Computed values

CaScBi (I4/mmm) by GGA-PBEsol -> average volume per atom 28.0 A^3/atom
Li9Mg3Zn2 (Immm) by r2SCAN+rVV10 -> average volume per atom 18.5 A^3/atom
SnNi$_2$Ti$_2$ (No. 136) by r²SCAN -> average volume per atom 14.7 A^3/atom
Sr12Ga14O33 (I-4) by r²SCAN -> average volume per atom 17.0 A^3/atom
BiCdO2Br (I4mm) by r2SCAN+rVV10 -> average volume per atom 18.7 A^3/atom
ScSnO2 (R-3m) by r²SCAN -> average volume per atom 14.9 A^3/atom
Zn$_{26}$CdS$_{27}$ (No. 216) by r2SCANh -> average volume per atom 19.8 A^3/atom
La6InSi2 (Immm) by r²SCAN -> average volume per atom 31.5 A^3/atom
FeBi2 (I4/mcm) by r²SCAN -> average volume per atom 23.9 A^3/atom
Al$_2$SiTe (No. 122) by HSEsol -> average volume per atom 25.9 A^3/atom
TiZrS$_6$ (No. 6) by optB86b-vdW -> average volume per atom 19.6 A^3/atom
fcc germanium, no spin by r²SCAN -> average volume per atom 19.0 A^3/atom [experiment: Ge (Fd-3m): volume 22.63 Å³/atom (298 K, diffraction)]